Calculated properties

orthorhombic NiPdSi (space group Pnma), spin polarization neglected | r²SCAN | atomic volume 12 A^3/atom
PbHgF3 (space group C2/m) | HSE | formation energy -1.9 eV/atom
orthorhombic GdRuB2 (space group Pnma) | r²SCAN | formation energy -0.6 eV/atom
Cs4SrSn3Se9 (space group R3) | r²SCAN | atomic volume 36 A^3/atom [experimental value: volume 34.71 Å³/atom (293 K, diffraction)]
hexagonal Cs6AlSb3 (space group P63/m) | GGA-PBE | density ρ 3.54 g cm⁻³ | energy relative to competing phases 17 meV/atom | cohesion energy 2.00 eV/atom | total DOS at the Fermi energy 0.48 per eV per atom
Ba3TaVO8 (space group P-3) | HSE | computed band gap 5.2 eV
Mn2WO6 (space group P-31c) | GGA-PBE | density ρ 6.65 g cm⁻³ | energy relative to competing phases 43 meV/atom | cohesion energy 5.72 eV/atom
rhombohedral BaMg(CO3)2 (space group R-3) | r²SCAN | net magnetization 0.0 μB/atom
hexagonal K2Au3Pb (space group P63/mmc) | r²SCAN | net magnetization 0.0 μB/atom
monoclinic NaPbBiTe3 (space group Cm) | r²SCAN | net magnetization 0.0 μB/atom
Tm3In (space group Pm-3m) | r²SCAN | density ρ 9.57 g cm⁻³ | energy relative to competing phases 22 meV/atom | total DOS at the Fermi energy 0.87 per eV per atom
triclinic SrGe2O5 (space group P-1) | HSE | net magnetization 0.0 μB/atom
orthorhombic BaThO3 (space group Imma) | r²SCAN | atomic volume 18 A^3/atom [experimental value: BaThO3 (Pm-3m): volume 17.98 Å³/atom (diffraction)]
cubic Rb2TlAlF6 (space group Fm-3m) | r2SCAN0 | computed min. direct gap 7.71 eV | density ρ 4.95 g cm⁻³ | energy relative to competing phases 17 meV/atom
monoclinic NaFe2F6 (space group Cm) | r2SCAN+rVV10 | net magnetization 0.0 μB/atom
orthorhombic FeVO3 (space group Pnma) | r²SCAN | max. atomic moment 3.51 μ_B | magnetisation μ0M 0.00 T | energy of the lowest non-ferromagnetic order relative to the ferromagnetic state -71 meV per magnetic atom [experimental value: FeVO3 (phase not stated): saturation moment per atom 0.03 μB (4.2 K, at 11 kG, weak net moment, vibrating coil magnetometer)]
monoclinic NaMn2CrO6 (space group C2/m) | r2SCAN+rVV10 (remark: the magnetic order is undecided) | net magnetization 0.3 μB/atom
orthorhombic ZnVO3 (space group Cmcm) | r²SCAN (remark: the magnetic order is undecided) | net magnetization 0.2 μB/atom
tetragonal BaCaRhH5 (space group P4/nmm) | r²SCAN | atomic volume 14 A^3/atom
tetragonal LiBF4 (space group I41/a) | r2SCAN0 | net magnetization 0.0 μB/atom
Ti2CrC2N (space group P-3m1) | r²SCAN | max. atomic moment 1.82 μ_B | magnetisation μ0M 0.00 T | energy of the lowest non-ferromagnetic order relative to the ferromagnetic state -154 meV per magnetic atom
monoclinic Ga3AsS3 (space group Cm) | r²SCAN | atomic volume 23 A^3/atom
tetragonal Hf3P (space group I-4) | r²SCAN | formation energy -0.8 eV/atom
LuBi2O4Br (space group P4/mmm) | an optimally tuned hybrid with spin-orbit coupling | computed band gap 2.8 eV
Y2NiMn5O12 (space group Immm) | r²SCAN | atomic volume 10 A^3/atom
monoclinic CsRbBe2O3 (space group C2/m) | HSE | computed band gap 3.8 eV
orthorhombic CuGaSe2 (space group Pna21) | HSE | computed band gap 1.5 eV [experimental value: CuGaSe2 (chalcopyrite, I-42d): band gap 1.68 eV (300 K)]
orthorhombic Rb2SnO2 (space group P212121) | r²SCAN | density ρ 4.33 g cm⁻³ | energy relative to competing phases 78 meV/atom | cohesion energy 3.53 eV/atom
triclinic NaCuBr4 (space group P-1) | r2SCAN+rVV10 | atomic volume 27 A^3/atom
rhombohedral KPrS2 (space group R-3m) | r²SCAN | formation energy -2.1 eV/atom
rhombohedral RbTiSe2 (space group R-3m) | GGA-PBE | net magnetization 0.0 μB/atom
orthorhombic CsScO2 (space group Cmce) | r²SCAN | formation energy -2.9 eV/atom